DFT results

1. YGa3 (Pm-3m): DFT-PBEsol volume 18.6 Å³/atom
2. Ag4Cl2IBr (Ama2): DFT-PBEsol volume 28.2 Å³/atom
3. Pt5Ni4 (C2/m): PET-OMat-S (machine-learned potential) volume 13.6 Å³/atom
4. TaNb4 (I4/m): MACE-MPA-0 (machine-learned potential) volume 18.3 Å³/atom
5. W2CoAl3 (R-3m): DFT-PBEsol volume 13.5 Å³/atom
6. FeCoPt (Pnma): PET-OMat-S (machine-learned potential) volume 12.1 Å³/atom
7. PbSi5Ge6 (C222): vdW-DF3-opt2 volume 22.8 Å³/atom
8. CoPtNi6Si8 (Pm), (001) in-plane biaxial strain of -3%: DFT-PBEsol volume 11.9 Å³/atom
9. PdAg2Se (Cmcm): MACE-MPA-0 (machine-learned potential) volume 19.1 Å³/atom
10. V6MoFe (P4/mmm), (001) in-plane biaxial strain of +1.6%: DFT-PBEsol volume 13.0 Å³/atom
11. VNi5 (Cmmm), -3% strain applied along the [001] axis: SevenNet-0 (machine-learned potential) volume 10.9 Å³/atom
12. DyZnSi (P-6m2): SCAN+rVV10 volume 19.3 Å³/atom
13. Al5N3PAs (Imm2), (010) in-plane biaxial strain of +1%: PET-OMat-S (machine-learned potential) volume 14.5 Å³/atom
14. Pd (Fm-3m): DFT-PBEsol volume 14.5 Å³/atom; vs experiment: volume = 14.71 Å³/atom (diffraction)
15. MoSiGe (P3212), (11-20) in-plane biaxial strain of +1.5%: DFT-PBEsol volume 14.3 Å³/atom
16. BaSiO3 (R-3m), (0001) in-plane biaxial strain of +0.75%: DFT-HSE06 volume 11.9 Å³/atom
17. La2CoIr3B4C2 (P42/mcm): DFT-PBEsol volume 12.5 Å³/atom
18. Rh4AuMg3 (I4/mmm): PET-MAD-S 1.6 (machine-learned potential) volume 14.9 Å³/atom
19. BaTi2ZrO6 (P4/mmm): DFT-PBEsol volume 11.7 Å³/atom
20. TiRh7 (Fm-3m): GFN1-xTB (tight binding) volume 14.2 Å³/atom
21. Ti4CoCu3 (I4mm), (001) in-plane biaxial strain of +0.8%: SevenNet-l3i5 (machine-learned potential) volume 14.2 Å³/atom
22. half-Heusler TiPtGe: MACE-MPA-0+D3(BJ) (machine-learned potential) volume 17.4 Å³/atom
23. ScRhCoSi2 (C2): DFT-PBEsol volume 14.3 Å³/atom
24. LaMnAl6 (P4/mmm), AFM, alternating (001) planes: DFT-PBEsol volume 19.0 Å³/atom